How well do first-principles methods describe SrCrP2O7 (P21/c)?

### Volume
| source | value | notes |
|---|---|---|
| r2SCAN+U | 12.87 Å³/atom | calculated |
| experiment | 12.87 Å³/atom | 293 K, diffraction |